First-principles data

According to HSEsol, ordered AlAs0.75Sb0.25 (space group Amm2) has a calculated minimum vertical band gap of 1.409 eV.
According to PBE0@PBE, hexagonal YAlO3 (+4.5% biaxial strain in (11-20), no Poisson relaxation) has a calculated minimum vertical band gap of 5.695 eV.
At the LAK level, cubic CsPbF3 (space group Pm-3m) shows a calculated minimum vertical band gap of 3.297 eV.
At the rev-vdW-DF2 level, SnSi2O6 (space group C2) shows a calculated minimum vertical band gap of 3.433 eV.
At the HSE06+SOC level, ordered Sc0.5In0.5N (space group R-3m) (+3% biaxial strain in (11-20), no Poisson relaxation) shows a calculated minimum vertical band gap of 3.105 eV.
At the WC level, Cd2SSe (space group R3m) (+0.5% biaxial strain in the (0001) plane) shows a calculated minimum vertical band gap of 0.565 eV.
At the GW (G0W0@LDA) level, CdI2-type HfSe2 shows a calculated minimum vertical band gap of 2.010 eV. In the lab, HfSe2 (P-3m1) shows a smallest direct gap of 2.02 eV (1T, reflectivity).
At the GGA-PBE level, Mg3ScGaO6 (space group R3m) (+2.25% [1-100]/[0001] shear strain) shows a calculated minimum vertical band gap of 2.681 eV.
At the HSE06 level, SnGeO4 (space group Pnc2) shows a calculated minimum vertical band gap of 3.249 eV.
According to GGA-PBE, ScGa2AlN4 (space group P3m1) has a calculated minimum vertical band gap of 2.354 eV.
At the B3LYP level, InGaPAs (space group R3m) (+1.5% biaxial strain in the (0001) plane) shows a calculated minimum vertical band gap of 1.001 eV.
At the GGA-PBEsol level, SnZn3Zr4O12 (space group Im-3) shows a calculated minimum vertical band gap of 3.470 eV.
According to HSE06@PBE, CdZn2SSe2 (space group Cm) (uniaxial strain ∥ [100]: +0.5%) has a calculated minimum vertical band gap of 1.851 eV.
At the PBE0 level, zinc-blende GaP (space group F-43m) shows a calculated minimum vertical band gap of 3.078 eV. In the lab, GaP (F-43m) shows a smallest direct gap of 2.74 eV (approximate).
At the LDA level, InGaO3 (space group Cm) shows a calculated minimum vertical band gap of 1.483 eV. Experimentally, InGaO3 (β-Ga2O3 type, C2/m) has a band gap of 3.3 eV (approximate).
At the HSE06 level, Al8AsPSb6 (space group Amm2) shows a calculated minimum vertical band gap of 1.411 eV.
According to LDA, romarchite (SnO) (+2.4% (001) biaxial strain) has a calculated minimum vertical band gap of 1.905 eV. In experiments on unstrained SnO (P4/nmm), the smallest direct gap is 2.5 eV.
At the GW (G0W0@PBE) level, ordered MoSe1.75Te0.25 (space group Pm) (+4.5% biaxial strain in (001), no Poisson relaxation) shows a calculated minimum vertical band gap of 1.194 eV.
According to GLLB-SC, CdHg2Zn5Te8 (space group Pm) has a calculated minimum vertical band gap of 1.176 eV.
At the GGA-PBEsol level, cubic CsCaBr3 shows a calculated minimum vertical band gap of 4.644 eV.
According to r2SCAN+rVV10, an ultrathin sheet of ordered SnS0.75Se0.25 has a calculated minimum vertical band gap of 1.356 eV.
At the rSCAN level, pyrochlore Lu2Zr2O7 shows a calculated minimum vertical band gap of 2.826 eV.
At the HSE06@PBE level, CdSn3O4 (space group P4mm) (in the unit cell of MgSn3O4) shows a calculated minimum vertical band gap of 1.668 eV.
At the r2SCANh level, Ti2Pd2AlP (space group R3m) shows a calculated minimum vertical band gap of 1.117 eV.
At the r2SCAN0 level, Ba2ZrHfO6 (space group P4/mmm) shows a calculated minimum vertical band gap of 6.027 eV.
According to RPBE, Ga4HfO8 (space group C2/m) (in the unit cell of Ga4GeO8) has a calculated minimum vertical band gap of 3.521 eV.
According to GGA-PBE, CdPb6Se2Te5 (space group R3m) (in the unit cell of CdHg6Se2Te5) (remark: doubtful: the gap is so narrow that the bands may be crossed or inverted) has a calculated minimum vertical band gap of 0.223 eV.
According to LDA, InAl3O6 (space group R3) has a calculated minimum vertical band gap of 3.703 eV.
At the GLLB-SC level, GeSiN2O (space group Cm) (+3% (001) biaxial strain) shows a calculated minimum vertical band gap of 5.625 eV.
According to LDA, an ultrathin sheet of GeSb2SeTe3 (ε_biax = +2% in plane) has a calculated minimum vertical band gap of 0.665 eV.
According to HSE06, ε-FeSi (space group P213) (+1.6% uniaxial strain along [001]) (remark: doubtful: the step to a band edge, which was taken from another method's bands, may not hold here) has a calculated minimum vertical band gap of 1.424 eV. Experiment gives unstrained FeSi (P213) a smallest direct gap of 0.08 eV (single crystal, 4.2 K, infrared reflectivity and THz spectroscopy).
At the r²SCAN level, Ruddlesden–Popper Li2SrNb2O7 (space group Cmcm) (remark: doubtful: the cell may not be fully relaxed) shows a calculated minimum vertical band gap of 2.236 eV.